DFT results

According to HSE12s, paramontroseite VO2 (space group Pnma) has a cell volume per atom of 10.6 Å³ per atom. As measured, it has a volume of 11.21 Å³/atom (diffraction). At the DFT-LDA level, Cu3Pd (space group I4/mmm) shows a cell volume per atom of 11.8 Å³ per atom. Experiment gives Cu3Pd (P4/mmm) a volume of 12.50 Å³/atom (diffraction). According to GGA-PBEsol, Au2AgPt3Ca3Sr3 (space group C2) has a cell volume per atom of 25.2 Å³ per atom. At the r2SCAN meta-GGA level, Pt8Hf (space group I4/mmm) shows a cell volume per atom of 15.6 Å³ per atom. According to HISS, Au5Sn (space group R32) (at 20 GPa) has a cell volume per atom of 16.3 Å³ per atom. As measured, Au5Sn (R32) at ambient pressure has a volume of 17.88 Å³/atom (diffraction). According to HSE06 hybrid DFT, tantalum tetraboride (space group P63/mmc) has a cell volume per atom of 8.7 Å³ per atom. At the MS2 level, Au2RhSc (space group I4/mmm) shows a cell volume per atom of 16.4 Å³ per atom. According to PBEsol+D3(BJ), NaKSe (space group F-43m) has a cell volume per atom of 30.1 Å³ per atom. Experimentally, NaKSe (Pnma) has a volume of 28.00 Å³/atom (diffraction). At the HSE06 hybrid DFT level, ZrCdAg2S4 (space group I-42m) ((100)-plane biaxial strain: -1%) shows a cell volume per atom of 24.8 Å³ per atom. According to revTPSS, YZr3N4 (space group Cmmm) has a cell volume per atom of 12.6 Å³ per atom. According to HSE06 hybrid DFT, ZnPb6S2Se5 (space group R3m) has a cell volume per atom of 35.1 Å³ per atom. At the GFN1-xTB (tight binding) level, Ti2VSiC4 (space group P3m1) (ε_[11-20] = -1.5%, uniaxial) shows a cell volume per atom of 11.2 Å³ per atom. According to PET-OMat-S (machine-learned potential), PtNb2Zr (space group P42/mmc) has a cell volume per atom of 18.4 Å³ per atom. According to BEEF-vdW, W4Nb2TaAg (space group C2/m) has a cell volume per atom of 17.1 Å³ per atom. According to HSEsol, Mg5CdPt4Au2 (space group I4/mmm) (at 10 GPa) has a cell volume per atom of 15.0 Å³ per atom. At the r2SCAN meta-GGA level, W3N (space group P6322) shows a cell volume per atom of 13.2 Å³ per atom.